At the r²SCAN level, TaMoCo5Ru in P4/mmm, #123 shows an average volume per atom of 12 A^3/atom.
According to rVV10, C14H8ClNO2 in P212121, #19 (at p = 4.5 GPa) (remark: without LO-TO splitting) has an ω_max(Γ) of 3187 cm⁻¹.
According to r²SCAN, Sn7Ge4Pb in P3m1, #156 has a mass per unit volume of 5.837 g/cm3, a mean nearest-neighbour distance of 2.690 angstrom, an a-axis length of 4.466 angstrom, a unit cell dimension c of 21.89 angstrom and a mean bond length between the Pb site and its 4 nearest neighbours of 2.786 angstrom.
At the r²SCAN level, SnPbSi4CGe5 in R3, #146 shows an average volume per atom of 21 A^3/atom.
According to GAM, Cd6Mg2Se5Te3 in P3m1 has a formation energy per atom of -0.5 eV/atom.
At the revTPSS level, TiNbGa2As2 in P4mm shows an average DOS within approximately ±0.2 eV of the Fermi level of 0.484 states/eV per atom.
According to HSE06, pyrochlore Bi2Sn2O7 ((110) plane strained biaxially by -1%) has a calculated VBM–CBM gap of 3.8 eV. As measured, unstrained Bi2Sn2O7 (phase not stated) has an optical gap of 2.75 eV (Tauc plot, hydrothermal powder, UV-vis diffuse reflectance).
At the PET-MAD-S 1.6 (machine-learned potential) level, In4Ga2Sb3As3 in P-4m2, #115 shows a C44 of 35.17 GPa, a polycrystalline Poisson's ratio ν (Hill average) of 0.278, a HV (empirical estimate) of 3.983 GPa, an aggregate compressional wave velocity VP of 3.928 km/s, a polycrystalline transverse sound velocity of 2.178 km/s and an elastic-constant Debye temperature TD of 233.6 K.
According to GW (G0W0 from r2SCAN), SrGe2I6 in C2/m, #12 ((001) plane strained biaxially by +1%) has a calculated direct band gap of 3.517 eV.
At the r2SCAN+rVV10 level, WBO4 in I-4 shows a formation energy per atom of -2.0 eV/atom.
According to PBEsol, fergusonite LaNbO4 in C2/c, #15 (remark: doubtful: the cell's symmetry or starting geometry may have kept it from a lower structure) has an orientationally averaged effective hole mass (harmonic average) of 2.168 m_0.
According to HSE06, Na5AgAs2S8 in Pm, #6 (+1.5% [010] uniaxial strain, lateral dimensions fixed) has a calculated direct band gap of 2.945 eV.
According to r2SCAN+D3(BJ), C30H10F6N2O4S2 in P21/c (at 4 GPa) has an a-axis length of 16.78 angstrom, a length of lattice vector b of 4.733 angstrom, a unit cell dimension c of 12.63 angstrom, a mass per unit volume of 2.121 g/cm3, a mean nearest-neighbour distance of 1.243 angstrom and a minimum distance from H to its nearest neighbors of 1.074 angstrom. Measurements on C30H10F6N2O4S2 (P21/c) find a = 18.764, b = 4.777, c = 13.468 Å (single crystal, 296 K, single-crystal X-ray diffraction, on the paper's own axes).
At the HSE06+D3 level, FeN3O3Br in P63mc, #186 (at p = 2 GPa) (remark: doubtful) shows an electron effective mass of 4.84 m_0.
According to HSE06, Rb2SBr4 in I4/mmm (+3% shear strain between [100] and [001]) has an electron effective mass of 0.70 m_0.
At the r²SCAN level, Mg2La2Sb2N in I4/mmm, #139 shows a C33 of 135.5 GPa, a C44 of 28.28 GPa, a polycrystalline Poisson's ratio ν (Hill average) of 0.236, an aggregate compressional wave velocity VP of 4.544 km/s, a polycrystalline transverse sound velocity of 2.671 km/s and an elastic-constant Debye temperature TD of 304.9 K.
At the r2SCAN-L level, ScZr2Au3Al3 in Amm2 (-1% biaxial strain in the (001) plane) shows a calculated VBM–CBM gap of 0.0 eV.
At the PBEsol level, K2CdSnCl6 in R3 (on the lattice of K2CdSnBr6) shows an orientationally averaged effective hole mass (harmonic average) of 0.956 m_0, a C11 of 3.61 GPa, a C12 of 6.98 GPa, a C13 of -7.25 GPa and a C33 of -2.88 GPa.
At the MACE-MPA-0 (machine-learned potential) level, RuGe2 in P4/mmm, #123 shows a C44 of 23.85 GPa, a polycrystalline Poisson's ratio ν (Hill average) of 0.351, an aggregate compressional wave velocity VP of 5.012 km/s, a polycrystalline transverse sound velocity of 2.403 km/s and an elastic-constant Debye temperature TD of 317.9 K.
According to r2SCAN+SOC, W2Mo4AlGa in P1, #1 (remark: doubtful: it includes the strain energy of another functional's geometry) has a formation energy per atom of -0.1 eV/atom.
At the r2SCAN+rVV10 level, PtPd3Ge4 in Pm, #6 (remark: doubtful: it includes the strain energy of another functional's geometry) shows a formation energy per atom of -0.5 eV/atom.
According to LAK, KNaZn3O4 in Cm, #8 (remark: doubtful: it includes the strain energy of another functional's geometry) has a formation energy per atom of -1.7 eV/atom.
According to SCAN, CsTlF2 in Amm2 (on the lattice of RbTlF2) has a calculated VBM–CBM gap of 3.4 eV.
At the WC level, Pd3Pt3Ge8 in P2/m, #10 (remark: doubtful: it includes the strain energy of another functional's geometry) shows a formation energy per atom of -0.4 eV/atom.
According to HSE06, KCrF2Cl2 in P4/mmm, #123 (remark: not the ground state) has a largest atomic spin magnetic moment of 2.873 Bohr magnetons.
According to HSE12s+SOC, PdNiIn4 in P4/mmm, #123 (in the unit cell of PdAuIn4) has a calculated VBM–CBM gap of 0.0 eV.
At the LDA level, Ta2WGe2 in P4/mbm, #127 ((001) plane strained biaxially by -1.5%) shows an average volume per atom of 15 A^3/atom.
According to PBEsol, Pb2CdSnS4 in P4mm (+0.5% biaxial strain in the (001) plane) has a strain energy per atom of 0.404 meV/atom and an average in-plane normal stress (+ tensile, − compressive) of 0.702 GPa.
According to rev-vdW-DF2, Hf2ZrSnS8 in P1 (at 1 GPa) has an average volume per atom of 22 A^3/atom.
At the mBJ level, Ge2N2O in Cmc21, #36 (+2% uniaxial strain parallel to [010]) shows a calculated direct band gap of 4.633 eV.
According to PBEsol, NiRh3Co4 in P4mm, #99 (-2.25% [110] uniaxial strain, lateral dimensions fixed) (remark: doubtful) has a strain energy per atom of 7.605 meV/atom.
According to SCAN, Ir4NiCu in P3m1, #156 has an average volume per atom of 13 A^3/atom.